## HfZr2GeO8 [P2/m]
DFT-PBEsol results
average nearest-neighbor distance at the 8-coordinate Ge site: 2.136 angstrom

## Sc2Sn2Se5 [Cm, monoclinic]
DFT-r2SCAN results
ρ: 5.077 g/cm3
⟨dNN⟩: 2.716 angstrom
unit-cell parameter a: 12.60 angstrom
b lattice parameter: 5.732 angstrom
cell parameter along the c axis: 8.960 angstrom
cell angle beta (conventional cell): 133.1 degrees

## Pd3V [I4/mmm, tetragonal]
LAK results
remark: doubtful: it includes the strain energy of another functional's geometry
formation energy: -0.15 eV per atom

## NiCo2Ir [P-6m2, hexagonal]
DFT-r2SCAN results
near-Fermi-level density of states (DOS, window half-width ≈ 0.2 eV): 0.781 states/eV per atom
average band velocity magnitude at EF: 3.693 10⁵ m/s
near-EF spin polarization: -55.62 %
highest spin moment of any atom: 1.978 Bohr magnetons

## Mo2TiHfC4 [C2/m, monoclinic], [010] axis strained by -3%, remaining dimensions unchanged
r2SCAN+SOC results
near-Fermi-level density of states (DOS, window half-width ≈ 0.2 eV): 0.261 states/eV per atom

## Ba2TaZrO6 [P4/mmm], at 7.5 GPa
DFT-PBEsol results
near-Fermi-level density of states (DOS, window half-width ≈ 0.2 eV): 0.177 states/eV per atom

## SiGe [R-3m, rhombohedral], +1% biaxial strain parallel to (0001), zero out-of-plane strain
PET-MAD-S 1.6 (machine-learned potential) results
remark: without LO-TO splitting
highest phonon wavenumber at q = 0 (without LO–TO splitting): 461 1/cm
experimental value: Si0.5Ge0.5 (diamond-type random alloy, Fd-3m): highest zone-centre phonon = 490 cm⁻¹ (film, 300 K, Raman scattering)

## Al3Y2B3N8 [Pm, monoclinic]
DFT-PBEsol results
average volume per atom: 10.1 Å^3/atom

## InBr [Cmcm, orthorhombic], uniaxial strain ∥ [100]: -2%
HSE06@PBE results
calculated band-gap energy: 1.56 eV
experimental value: unstrained InBr (Cmcm): band gap = 2.13 eV (single crystal, 2 K, wavelength-modulated absorption)

## wurtzite GaAs [P63mc]
DFT-PBEsol results
longitudinal sound speed in the polycrystalline material: 4.890 km/s
vt (polycrystal): 2.841 km/s
Debye temperature from elastic constants: 331.6 K
experimental value: GaAs (F-43m): longitudinal speed of sound = 5.24 km/s, transverse speed of sound = 3.35 km/s (single crystal, 300 K, piezoelectrically active shear mode), Debye temperature = 345 K (calorimetric, low-temperature T^3 limit of the heat capacity)

## LiAlO2 [P63/mmc]
MACE-MPA-0 (machine-learned potential) results
formation energy: -2.62 eV per atom
experimental value: LiAlO2 (γ, P41212): formation enthalpy = -1188.7 kJ/mol (298.15 K, solution calorimetry)

## MoTiS5 [Pmn2_1, orthorhombic], 4 GPa
RPBE results
near-Fermi-level density of states (DOS, window half-width ≈ 0.4 eV): 0.563 states/eV per atom

## Al3Ga3As5Sb [Cm, monoclinic], -1% equibiaxial strain in (001)
PBE+D3(BJ) results
electron band mass: 0.07 m₀

## GaAl [Cm], +2.25% shear strain between [001] and [010]
rev-vdW-DF2 results
near-Fermi-level density of states (DOS, window half-width ≈ 0.2 eV): 0.390 states/eV per atom

## In2B2N3As [P-6m2, hexagonal]
MACE-MPA-0 (machine-learned potential) results
remark: doubtful: it includes the strain energy of another functional's geometry
formation energy: 0.60 eV per atom

## W2CO [Cc, monoclinic]
DFT-PBE results
minimum first-shell coordination distance d_min of O: 2.170 angstrom
largest O–ligand distance in the first coordination shell: 2.426 angstrom

## Nb2MgO6 [Cmmm, orthorhombic]
DFT-PBEsol results
relative energy vs. P42/mnm ordering: 35.83 meV atom⁻¹

## Ge4S2SeTe [Pm, monoclinic], +1% equibiaxial strain in (001)
rev-vdW-DF2 results
strain energy per atom: 1.179 meV atom⁻¹
average of the two in-plane principal stresses (tension taken as positive): 0.797 GPa

## Sc2O3 [C2/m], on the lattice of In2O3
DFT-PBEsol results
⟨dNN⟩: 2.077 angstrom
average Sc-site bond length (first coordination sphere): 2.153 angstrom

## MoW3Se4Te4 [Pmm2, orthorhombic], uniaxial strain ∥ [001]: -1%
DFT-HSE06 results
calculated smallest valence-to-conduction band gap at the same k-point: 1.340 eV

## ZnAl [P4/mmm, tetragonal]
DFT (LDA) results
lowest zone-center optical phonon frequency (negative if imaginary): 165.9 1/cm

## α-cristobalite SiO2 [P41212], -1.2% uniaxial strain along [100]
PET-MAD-S 1.6+D3(BJ) (machine-learned potential) results
average volume per atom: 13.5 Å^3/atom
experimental value: unstrained SiO2 (P41212): volume = 14.11 Å³/atom (10 K, diffraction)

## Ge3Si5 [Cmm2], -0.8% uniaxial strain along [010]
GFN1-xTB (tight binding) results
remark: without LO-TO splitting
highest phonon wavenumber at q = 0 (without LO–TO splitting): 435 1/cm

## ZnCs3Cl5 [I4/mcm, tetragonal], uniaxial strain ∥ [110]: -3%
MACE-MPA-0+D3(BJ) (machine-learned potential) results
strain energy per atom: 1.558 meV atom⁻¹
uniaxial stress (tension positive): -0.495 GPa

## Nb2LiNaO6 [R3, rhombohedral], +1% equibiaxial strain in (0001)
DFT-r2SCAN results
calculated band-gap energy: 3.51 eV

## GdSeO3Cl [Pnma]
PBE+U results
average volume per atom: 20.0 Å^3/atom

## Pd2GeSi [P2_1/m, monoclinic]
DFT-r2SCAN results
near-Fermi-level density of states (DOS, window half-width ≈ 0.2 eV): 0.240 states/eV per atom

## ZrTi4N5 [I4/mmm]
DFT-PBE results
formation energy: -1.70 eV per atom

## In3NPAs [Cm, monoclinic]
TPSS results
average volume per atom: 23.1 Å^3/atom

## Au3In2Sn [C2/m]
DFT-r2SCAN results
remark: doubtful: it includes the strain energy of another functional's geometry
formation energy: -0.09 eV per atom

## AlNbB4 [Pmmm, orthorhombic]
PBE+SOC results
near-Fermi-level density of states (DOS, window half-width ≈ 0.2 eV): 0.223 states/eV per atom

## HfZr2O6 [P-3m1, trigonal], 10 GPa
DFT-PBE results
mh* (harmonic average over directions): 0.712 m₀